DFT results

compound, symmetry, system, theory, remark, result, experimental value
cubic CaVO3, Pm-3m, -, SCAN, doubtful, total magnetic moment per atom 0.19 Bohr magnetons per atom, -
C₂₀H₁₇ClN₂O₄, "P1, #1", at 8 GPa, rVV10, -, cell volume per atom 7.6 Å^3/atom, "C20H17ClN2O4 (P1) at ambient pressure: volume 10.29 Å³/atom (296 K, diffraction)"
Al₆MnLa, "P4/mmm, #123", spins alternating (100) planes, DFT-r2SCAN, -, total magnetic moment per atom 0.00 Bohr magnetons per atom, -
BiY₂Te, "Fd3̄m, #227", -, DFT-r2SCAN, -, lattice constant a 12.49 Å; density 7.005 g cm⁻³; mean NN distance 3.117 Å, -
Ti3PtS8, R-3m, -, PET-OMat-S+D3(BJ) (machine-learned potential), -, C44 0.97 GPa; ν_VRH 0.340, -
Hf3Ru4Zn, R-3m, +3% biaxial strain in the (0001) plane, DFT-r2SCAN, -, strain perpendicular to the (0001) plane -2.279 %, -
RuO₂, "C2/m, #12", +1% biaxial strain in the (001) plane, MACE-MPA-0 (machine-learned potential), -, strain-induced change in total energy 1.461 meV/atom; mean in-plane stress σ_∥ (positive = tensile) 2.067 GPa, -
Sn₂CdMg₃S₆, "P4mm, #99", -, DFT-HSE06, doubtful: it includes the strain energy of another functional's geometry, formation enthalpy -0.68 eV/atom, -
ZrWV2C4, C2/m, -, r²SCAN+D3(BJ), -, cell volume per atom 10.2 Å^3/atom, -
GaAlAg₂O₄, "P2/m, #10", -, SevenNet-0 (machine-learned potential), -, G_H 45.22 GPa; E_Hill 122.3 GPa; ν_VRH 0.352; polycrystalline longitudinal sound velocity 5.502 km/s; polycrystalline shear wave velocity 2.630 km/s; Θ_D (elastic) 385.1 K, -
Re2MoSe4Te2, P3m1, -, OFR2, doubtful: it includes the strain energy of another functional's geometry, formation enthalpy -0.18 eV/atom, -
Mn₃Ta₅, "P4/mmm, #123", +0.75% uniaxial strain along [001], DFT-r2SCAN, -, cell volume per atom 15.2 Å^3/atom, -
AlCuCo₃Ti, "Amm2, #38", -, DFT-r2SCAN, -, electronic DOS in a window of about ±0.2 eV centered on the Fermi energy 0.788 states/eV per atom; spin polarization near E_F -31.26 %; maximum atom-resolved spin moment 1.706 μB, -
BPH₅Br, "Cmc2₁, #36", -, HSE06+D3, -, cell volume per atom 14.6 Å^3/atom, -
IrPtAg2Al4, P4mm, +3% uniaxial strain along [100], DFT-HSE06, -, calculated E_gap 0.00 eV, -
In₂Co, "Fm3̄m, #225", on the lattice of PdIn2, DFT-r2SCAN, -, mean NN distance 2.769 Å; mean distance between the cobalt site and the 8 closest atoms 2.769 Å, -
Fe2PdNi6, C2/m, -, SevenNet-0 (machine-learned potential), -, G_H 54.39 GPa; E_Hill 148.4 GPa; ν_VRH 0.364; polycrystalline longitudinal sound velocity 5.272 km/s; polycrystalline shear wave velocity 2.435 km/s; Θ_D (elastic) 362.1 K, -
Bi₂CuS₃F, "P2₁/m, #11", +1% uniaxial strain along [010], DFT-PBEsol, "doubtful: the cells may differ in a second way, such as a distortion that only some of them made, so their differences needn't come from the stated change", cell volume per atom 20.0 Å^3/atom, -
MnPt7, R-3m, -, DFT-r2SCAN, -, calculated E_gap 0.00 eV, -
Mo₂NbSe₂Te₄, "P3m1, #156", -, r²SCAN+rVV10, -, formation enthalpy -0.52 eV/atom, -
LiScNbCoCu2Al3, Pm, -, PET-OMat-S (machine-learned potential), -, formation enthalpy -0.27 eV/atom, -
Sc₅GeSeS₄, "C2/m, #12", +1.2% biaxial strain in the (010) plane, DFT-HSE06, -, cell volume per atom 20.6 Å^3/atom, -
B2 AlIr, -, "+1.5% biaxial strain in the (111) plane, other dimensions held", r²SCAN+rVV10, -, electronic DOS in a window of about ±0.2 eV centered on the Fermi energy 0.283 states/eV per atom; strain-induced change in total energy 10.96 meV/atom; mean in-plane stress σ_∥ (positive = tensile) 8.447 GPa, -
C₁₀H₈I₂F₂N₂Pt, "P1̄, #2", at 0.5 GPa, rVV10, doubtful, conduction-band effective mass 1.38 m0, -